{"compound": "cubic Ba₂ZnSeO₆", "space_group": "#225", "system": "+2.4% uniaxial strain along [001], other dimensions held", "method": "HSEsol", "computed E_g [eV]": 0.92}
{"compound": "orthorhombic Hf₂Zr₄CoSn₂", "space_group": "#38", "method": "HSE", "computed E_g [eV]": 0.00}
{"compound": "rhombohedral B₅P₂Bi₂Sb", "space_group": "#160", "system": "-1.2% biaxial strain in the (11-20) plane", "method": "HSE", "computed E_g [eV]": 0.53}
{"compound": "orthorhombic WAs", "space_group": "#63", "system": "+3% biaxial strain in the (001) plane", "method": "LDA", "computed E_g [eV]": 0.00}
{"compound": "trigonal HfNbS₄", "space_group": "#164", "system": "on the lattice of HfNbSe4", "method": "HSE", "computed E_g [eV]": 0.00}
{"compound": "tetragonal YFeB", "space_group": "#129", "system": "at 4 GPa", "method": "rMS-RPBEl", "computed E_g [eV]": 0.00}
{"compound": "rhombohedral Pt₄GeTe₅", "space_group": "#166", "system": "+1.2% biaxial strain in the (11-20) plane", "method": "HISS", "computed E_g [eV]": 0.00}
{"compound": "orthorhombic Nb₂WReS₈", "space_group": "#25", "system": "Pmm2 order with 0% unlike pairs", "method": "HSE", "computed E_g [eV]": 0.00}
{"compound": "trigonal In₄Ga₂Se₅S", "space_group": "#156", "system": "+2.4% uniaxial strain along [1-100]", "method": "HSE06+D3", "computed E_g [eV]": 1.16}
{"compound": "monoclinic VF₄ (vanadium(IV) fluoride)", "space_group": "#14", "system": "spins ferromagnetic", "method": "TPSSh", "computed E_g [eV]": 2.33}
{"compound": "rhombohedral NaCdF₃", "space_group": "#161", "method": "DD-PBE0", "computed E_g [eV]": 8.33}
{"compound": "monoclinic MnFeB₈", "space_group": "#10", "method": "HSE", "computed E_g [eV]": 0.00}
{"compound": "monoclinic In₆Se₅", "space_group": "#12", "method": "HSE", "computed E_g [eV]": 0.00}
{"compound": "2H-tungsten(IV) telluride", "system": "+1.5% uniaxial strain along [11-20]", "method": "MN12-SX", "computed E_g [eV]": 1.28, "experiment": "WTe2 (6-layer polytype, Pmn21): band gap 0.03 eV (film, doped, 2 layers, 10 K, ARPES)"}
{"compound": "hexagonal Mn₃Se₄", "space_group": "#176", "system": "spins alternating (0001) planes", "method": "HSE", "computed E_g [eV]": 0.00}
{"compound": "Al2Ga2P3As", "space_group": "P3m1", "method": "SCAN", "computed E_g [eV]": 1.66}
{"compound": "monoclinic Li₅RuO₄", "space_group": "#12", "method": "HSE12s", "computed E_g [eV]": 3.21}
{"compound": "orthorhombic LaMn₂SiN", "space_group": "#63", "system": "-0.75% uniaxial strain along [100]", "method": "HSE", "remark": "doubtful: the gap is so narrow that the bands may be crossed or inverted", "computed E_g [eV]": 0.14}
{"compound": "hexagonal Ba₃As₂Bi", "space_group": "#189", "method": "B3PW91", "computed E_g [eV]": 1.07}
{"compound": "tetragonal PbPtN", "space_group": "#131", "method": "HSE", "computed E_g [eV]": 0.00}
{"compound": "TiSiC2", "space_group": "P63mc", "system": "-1.5% uniaxial strain along [11-20]", "method": "GGA-PBEsol", "computed E_g [eV]": 1.02}
{"compound": "A15 V₃Pd", "system": "+1.5% uniaxial strain along [111]", "method": "HSE", "computed E_g [eV]": 0.00, "experiment": "unstrained V3Pd (A15, Pm-3n): band gap 0 eV (a metal, no gap)"}
{"compound": "monoclinic Sb₂AsTe", "space_group": "#12", "system": "+1.5% shear strain between [010] and [100]", "method": "HSE", "computed E_g [eV]": 0.00}
{"compound": "trigonal InBN₂", "space_group": "#156", "method": "HSEsol", "computed E_g [eV]": 1.86}